At the vdW-DF-cx level, monoclinic ordered PdSi0.5Ge0.5 (P21, no. 4) shows a theoretical energy gap of 0.0 eV.
According to HSE06@PBE, rhombohedral mercury tin sulfide (HgSnS2) (R3m, no. 160) has a theoretical energy gap of 1.1 eV.
According to LAK, L10 MnGa (P4/mmm, no. 123) (+0.5% biaxial strain in the (001) plane) has a theoretical energy gap of 0.0 eV.
At the PBE0@PBE level, orthorhombic ordered W0.75Mo0.25O3 (Pmm2, no. 25) (+2.4% uniaxial strain along [010]) shows a theoretical energy gap of 2.6 eV.
Experimentally, ZnTe (F-43m) at ambient pressure has a band gap of 2.2 eV (approximate). According to HSE06@PBE, hexagonal zinc telluride (ZnTe) (P63mc, no. 186) (at 6 GPa) has a theoretical energy gap of 2.6 eV.
At the DFT (PBEsol) level, cubic intermetallic PtIn4 (Im-3m, no. 229) shows a theoretical energy gap of 0.0 eV.
According to DFT (r2SCAN), a freestanding sheet of stannic sulfide (SnS2) has a theoretical energy gap of 2.0 eV.
At the DFT (PBEsol) level, tetragonal lead hafnium ruthenium oxide (Pb2HfRuO6) (I4/m, no. 87) (+2.4% biaxial strain in the (110) plane) shows a theoretical energy gap of 0.0 eV.
According to DFT (PBEsol), tetragonal strontium tin titanium oxide (Sr2SnTiO6) (P4/mmm, no. 123) (on the lattice of Ba2SnTiO6) has a theoretical energy gap of 1.8 eV.
As measured, unstrained CuBiSeCl2 (Pnma) has a band gap of 1.33 eV (powder, 300 K, diffuse reflectance). According to hybrid DFT (HSE06), orthorhombic CuBiSeCl2 (Cmcm, no. 63) (on the lattice of CuBiSCl2) has a theoretical energy gap of 1.9 eV.
At the DFT (PBEsol) level, a freestanding sheet of CoMoS2Se2 shows a theoretical energy gap of 0.0 eV.
At the DFT (PBE) level, AlZn (Pmma) shows a theoretical energy gap of 0.0 eV.
According to GW (G0W0@PBE), GaAl3P2As2 (Pm) (+2.4% uniaxial strain along [001], other dimensions held) has a theoretical energy gap of 1.9 eV.
According to DFT (r2SCAN), orthorhombic niobium tungsten molybdenum germanide (NbWMo2Ge8) (Pmmm, no. 47) (+2% uniaxial strain along [100], other dimensions held) has a theoretical energy gap of 0.0 eV.
At the HSEsol level, monoclinic vanadium iridium sulfide (VIrS4) (P21/c, no. 14) (at 5 GPa) shows a theoretical energy gap of 0.0 eV.
At the SCAN level, trigonal GaAl2BBi4 (P3m1, no. 156) shows a theoretical energy gap of 0.0 eV.
According to DFT (PBEsol), ZrTi3Si4 (Pmc21) (Pmc21 order with 40% unlike pairs) has a theoretical energy gap of 0.0 eV.
According to hybrid DFT (HSE06), tetragonal strontium aluminum zirconium oxide (SrAl2ZrO6) (P4/mmm, no. 123) has a theoretical energy gap of 3.1 eV.
According to hybrid DFT (HSE06), orthorhombic manganese cobalt nitride (Mn2Co2N) (Cmmm, no. 65) has a theoretical energy gap of 0.0 eV.
At the DFT (PBEsol) level, tetragonal ytterbium niobium oxide (YbNb2O6) (P4/mmm, no. 123) (remark: 4f levels left out) shows a theoretical energy gap of 1.3 eV.
At the PBE+D3(BJ) level, rhombohedral Ba2NBr (R-3m, no. 166) shows a theoretical energy gap of 1.1 eV.
Experiment gives ZnSe (F-43m) a band gap of 2.7 eV (p-type). According to PBE+D3(BJ)+SOC, zinc-blende ZnSe (F-43m, no. 216) (-3% biaxial strain in the (001) plane) has a theoretical energy gap of 1.0 eV.
According to B3PW91, orthorhombic perovskite potassium metaniobate (started as Amm2) has a theoretical energy gap of 3.7 eV.
According to AM05, Fe4PtNi2 (R-3m) has a theoretical energy gap of 0.0 eV.
At the HSE06@PBE level, orthorhombic ordered Ta0.25Nb0.75N (Pmm2, no. 25) (+3% uniaxial strain along [010], other dimensions held) shows a theoretical energy gap of 1.0 eV.
According to PBE+D3(BJ), monoclinic Hg4SSeTe2 (Pm, no. 6) (on the lattice of Cd4SSeTe2) has a theoretical energy gap of 0.0 eV.
Measurements on CuGaO2 (delafossite) find an optical gap of 3.6 eV (direct absorption edge). At the GW (G0W0@PBEsol) level, 2H-copper(I) gallium oxide (P63/mmc, no. 194) shows a theoretical energy gap of 1.9 eV.
As measured, unstrained CuBr (sphalerite, F-43m) has a band gap of 2.96 eV (298 K). At the DFT (r2SCAN) level, gamma-copper monobromide (F-43m, no. 216) (+2% biaxial strain in the (001) plane) shows a theoretical energy gap of 0.8 eV.
According to PW91, hexagonal PVSe4 (P-6m2, no. 187) has a theoretical energy gap of 0.0 eV.
According to RPBE, monoclinic magnesium zinc silicide (Mg2ZnSi2) (P2/c, no. 13) has a theoretical energy gap of 0.0 eV.
Experimentally, Si0.5Ge0.5 (alloy, amorphous) has an optical gap of 1.45 eV (film, hydrogenated a-Si,Ge:H, about 50 at.% Ge, glow discharge, Tauc plot). According to DFT (PBEsol), SiGe (R-3m) (-1% biaxial strain in the (0001) plane) has a theoretical energy gap of 0.2 eV.
At the DFT (PBE) level, Zn4WO7 (F-43m) (+1% biaxial strain in the (111) plane) shows a theoretical energy gap of 2.7 eV.